DFT results

Formula	Space group	Case	experiment	Functional	Result
tetragonal HfTi₃N₂	P4mm	-	-	r²SCAN	formation energy -1.3 eV per atom
AuSnSb	P3m1	-	-	MS0	formation energy -0.2 eV per atom
HgSe	P3221	+2.4% uniaxial strain along [1-100]	-	GGA-PBEsol	elastic strain energy 1.285 meV atom⁻¹; uniaxial tensile stress (negative in compression) 0.684 GPa
trigonal CuIn₃	P3m1	-	-	r²SCAN	formation energy 0.1 eV per atom
tetragonal Zn₂Cd₂S₃Se	P4/mmm	-	-	GGA-PBEsol	density of states within about 0.2 eV of the Fermi energy 0.225 states/eV per atom
cubic CrH₃	Pm-3m	-	-	GGA-PBEsol	density of states within about 0.2 eV of the Fermi energy 0.392 states/eV per atom; mean Fermi velocity ⟨vF⟩ 4.048 10⁵ m/s; spin polarization around the Fermi energy 34.70 %; shear modulus (VRH average) 137.7 GPa; VRH Young's modulus 321.6 GPa; elastic stiffness constant C11 384.1 GPa
Heusler NbNi₂Sn	-	-	volume = 14.58 Å³/atom (diffraction)	r²SCAN	V/N 15 A^3/atom
MgPdGa	I4mm	-	-	GGA-PBEsol	B0 94 GPa